DFT results

Sb4Se3Te3 (space group Pmn2_1), 2D form, 1-layer by LDA → computed band gap 0.33 eV [lab value: bulk Sb2Se1.5Te1.5 (alloy): optical gap = 0.09 eV (optical properties)]
rock salt zinc(II) oxide (110) surface (space group Fm-3m), film 9.2 angstroms in thickness by PW91 → computed band gap 0.00 eV [lab value: bulk ZnO (phase not stated): band gap = 3.37 eV (bulk literature value)]
Hf2TiZrO8 (space group P-42m) by HSE06 → computed band gap 5.09 eV
SnPbSi4Ge6 (space group Pm) by GGA-PBE → computed band gap 0.00 eV
Al2AsSb (11-20) surface (space group R3m), film 6.3 angstroms in thickness by GGA-PBEsol (remark: doubtful: the gap is so narrow that the bands may be crossed or inverted) → computed band gap 0.03 eV
matlockite-type BaFCl by PBE+D3(BJ) → computed band gap 5.44 eV
chalcopyrite zinc tin antimonide (110) surface, film 4.4 angstroms in thickness by GGA-PBE → computed band gap 0.48 eV [lab value: bulk ZnSnSb2 (I-42d): band gap = 0.4 eV]
YIn2N3 (001) surface (space group Immm), film 14.9 angstroms in thickness by GGA-PBE → computed band gap 0.00 eV
AsSbCl3I3 (space group P3), 2D form, 2 monolayers by r2SCAN+D3(BJ) → computed band gap 2.82 eV
WMoTe4 (space group C2/m) by HSE06@PBE → computed band gap 1.18 eV
Al6AsNSb4 (space group P3m1) by HSE06 → computed band gap 0.00 eV
trigonal Te (space group P3121), (10-11) surface, 9.5 Å film by HSE06 → computed band gap 0.36 eV [lab value: bulk Te (hexagonal, P3121): band gap = 0.32 eV (electrical conductivity)]
Cd3HgSSe3 (space group R3m) by GGA-PBE → computed band gap 0.32 eV
Ag2CuSn (100) surface (space group Pmn2_1), film 4.6 angstroms in thickness by GGA-PBEsol → computed band gap 0.00 eV
lautite (CuAsS) (space group Pnma), (001) surface, 5.5 Å film by GGA-PBEsol → computed band gap 0.00 eV
SnSiO4 (110) surface (space group I4_1/amd), film 9.3 angstroms in thickness by HSE06@PBE → computed band gap 3.40 eV
ZrSnS4 (space group P2/m) by r2SCAN+rVV10 → computed band gap 0.26 eV
Th2SiGeO8 (space group I-4m2) by HSEsol → computed band gap 6.23 eV
Cu2AlBSe4 (space group I-4) by PBEsol0 → computed band gap 3.23 eV
InScO3 (space group R3c), (11-20) surface, 10.9 Å film by GGA-PBE → computed band gap 2.01 eV
InTaO4, (001) film, about 8 Å thick, with Te for the outermost O by HSE06@PBE → computed band gap 0.71 eV
LaLuO3 (lanthanum lutetium oxide) (space group P2_1/m), (010) surface plane, film 5.6 angstroms in thickness by GGA-PBE → computed band gap 2.33 eV [lab value: bulk LaLuO3 (perovskite, Pnma): optical gap = 5.6 eV]
In3NP2 (11-20) surface (space group P3m1), film 7.9 angstroms in thickness by HSE06 → computed band gap 1.46 eV
osbornite (titanium mononitride), (110) surface plane, film 13.4 angstroms in thickness by GGA-PBEsol → computed band gap 0.00 eV [lab value: bulk TiN (rock-salt (B1), Fm-3m): band gap = 0 eV (a metal, no gap)]